crystal  space group  system  measured  method  remark  result
cubic perovskite PbSnO$_{3}$  -  -  PbSnO3 (Fd-3m): volume = 15.39 Å³/atom (diffraction)  TPSS  -  atomic volume 13.8 Å^3/atom
HfWTi$_{3}$C$_{5}$  No. 160  -  -  PET-OMat-S (machine-learned potential)  -  elastic constant C$_{44}$ 191.4 GPa
2H-SiC  P63mc  -  SiC (F-43m): formation enthalpy = -73.1 kJ/mol (give or take 0.033, at 298 K)  PET-MAD-S 1.6 (machine-learned potential)  -  heat of formation -0.33 eV atom⁻¹
InAlN$_{2}$  No. 160  uniaxial strain ∥ [0001]: +0.8%  -  PBE  -  average electron effective mass 0.10 mₑ
K$_{3}$Sb  No. 194  under 2 GPa  -  r2SCAN  doubtful  harmonic average of the effective mass of holes over crystal directions 1.399 mₑ
orthorhombic NiSi  No. 62  under 4.5 GPa  NiSi (Pnma) at ambient pressure: volume = 12.10 Å³/atom (diffraction)  SevenNet-l3i5 (machine-learned potential)  -  atomic volume 11.9 Å^3/atom
β-Ta  No. 136  -  -  PBE  -  DOS within ~0.4 eV of E$_{F}$ 0.863 states/eV per atom
HfNb  No. 12  -  -  PBE  -  DOS within ~0.2 eV of E$_{F}$ 1.280 states/eV per atom